DFT results

formula & space group & case & method & remark & result & observed \\
\hline
Ga2SiTe & I-42d & bromine incorporated on the tellurium sublattice (Br_Te) & a hydrogen-like model (on r²SCAN's band mass) & a hydrogen-like estimate & depth of the defect donor level from the conduction band edge (HSE06 hybrid functional) 0.01 eV; deepest defect transition level measured from the nearer of the VBM and CBM (HSE06) 0.01 eV & - \\
OsMo7S16 & Amm2 & - & r²SCAN+rVV10 & - & formation enthalpy -0.85 eV atom⁻¹ & - \\
Cu2InBS4 & I-4 & - & r²SCANh & - & calculated bandgap 2.33 eV & - \\
Ca4Bi6O13 & Amm2 & start: r²SCAN & GW (G0W0 from r²SCAN) & - & calculated bandgap 3.43 eV & band gap 2.82 eV (powder, diffuse reflectance) \\
Pr2Ti3O8Br2 & Pbcn & - & r2SCAN meta-GGA & - & modulus of rigidity (G) 47 GPa; Young's modulus E 119 GPa & - \\
cuprostibite (Cu2Sb) & - & - & DFT (PBEsol) & - & bulk modulus B 110 GPa & - \\
Nb5Te & Cmmm & - & r²SCAN+rVV10 & - & formation enthalpy -0.12 eV atom⁻¹ & - \\
K2CuNbSe4 & Fddd & - & r²SCANh & - & formation enthalpy -1.15 eV atom⁻¹ & - \\
Zr2TcTl & P4/mmm & - & r2SCAN meta-GGA & - & bulk modulus B 124 GPa & - \\
Y15ScAu16 & Fm-3m & (211) surface plane & DFT (PBEsol) & - & surface energy 1.20 J/m2 & - \\
Ca2SnO4 & Pbca & (100) surface plane & r2SCAN meta-GGA & - & surface energy 1.19 J/m2 & - \\
SrCdSb & C2/m & - & r²SCAN+rVV10 & - & V/N 32.1 Å³ per atom & - \\